1. LiAgGa2O4 in P3m1: revPBE+D3 calculated E_g 0.00 eV
2. rock-salt vanadium carbide in Fm-3m, +1.6% biaxial strain in the (001) plane, other dimensions held: DFT (PBEsol) calculated E_g 0.00 eV [observed: unstrained VC (NaCl type, Fm-3m): band gap = 0 eV (a metal, no gap)]
3. ZrTiN2 in C2/m: DFT (LDA) calculated E_g 0.00 eV
4. WMoO6 in P4cc, -1.5% biaxial strain in the (100) plane, other dimensions held: PBE0@PBE calculated E_g 3.10 eV
5. cubic magnesium orthotitanate in Fd-3m, on the lattice of Mg2SiO4: hybrid DFT (HSE06) calculated E_g 6.59 eV
6. lutetium niobium selenide (LuNbSe₄), sheet, +0.75% uniaxial strain in its plane, at right angles to a shortest lattice vector: DFT (PBEsol) calculated E_g 0.00 eV
7. tetragonal barium strontium hafnium oxide (BaSrHf₂O₆) in I-42m: HSE06@PBE calculated E_g 5.74 eV
8. PtMoSe2Te2 in P3m1: DFT (r2SCAN) calculated E_g 0.00 eV
9. orthorhombic scandium lead niobium oxide (ScPb₂NbO₆) in Amm2, -2% biaxial strain in the (001) plane: PBE0 (remark: doubtful: the step to a band edge, which was taken from another method's bands, may not hold here) calculated E_g 4.43 eV [observed: unstrained ScPb2NbO6 (alloy, Pm-3m): band gap = 3.2 eV (optical absorption edge)]
10. trigonal ordered Sn₀.₂₅Si₀.₂₅Ge₀.₅ in P3m1, +2.4% uniaxial strain along [1-100]: hybrid DFT (HSE06) (remark: doubtful: the step to a band edge, which was taken from another method's bands, may not hold here) calculated E_g 0.18 eV
11. rhombohedral gallium scandium aluminum oxide (GaScAl₂O₆) in R3: GW (G0W0 from PBE) calculated E_g 6.88 eV
12. SnSSe, sheet: DFT (LDA) calculated E_g 0.83 eV
13. orthorhombic Fe-Pt-Ni compound Fe₂PtNi in Pmmm, +0.8% biaxial strain in the (010) plane: DFT (LDA) calculated E_g 0.00 eV
14. CsGaS₂-mC16, -1% uniaxial strain along [010]: HSE06@PBE calculated E_g 4.05 eV
15. rhombohedral Ta-Mo-Co compound Ta₂Mo₄Co₇ in R3m: DFT (PBE) calculated E_g 0.00 eV
16. hexagonal ordered Ge₀.₅Si₀.₅O₂ in P-6m2: HSE06@PBE calculated E_g 5.91 eV
17. trigonal rubidium silver iodide (RbAgI₂) in P-3m1: DFT (PBEsol) calculated E_g 2.01 eV
18. 4H-silicon carbide, +2.4% biaxial strain in the (0001) plane: DFT (r2SCAN) calculated E_g 2.49 eV [observed: unstrained SiC (4H, P63mc): band gap = 3.23 eV (300 K)]
19. rhombohedral rubidium lithium bismuth oxide (RbLi₆BiO₆) in R-3m: PBE0@PBE calculated E_g 3.69 eV
20. hexagonal actinium bromide in P6₃/m: hybrid DFT (HSE06) calculated E_g 5.20 eV
21. zinc-blende GaAs in F-43m, -4.5% uniaxial strain along [111]: HSE06@PBE (remark: doubtful: the step to a band edge, which was taken from another method's bands, may not hold here) calculated E_g 0.42 eV [observed: unstrained GaAs (sphalerite, F-43m): band gap = 1.43 eV (at Γ)]
22. rhombohedral lanthanum indate in R-3c, +2% uniaxial strain along [0001]: r²SCANh calculated E_g 4.48 eV
23. monoclinic niobium platinum nickel silicide (NbPtNi₂Si₄) in Pm: revTPSS calculated E_g 0.00 eV
24. orthorhombic tellurium in Pbam, at 4 GPa: hybrid DFT (HSE06) calculated E_g 0.00 eV [observed: Te (trigonal) at ambient pressure: band gap = 0.33 eV (thermal gap)]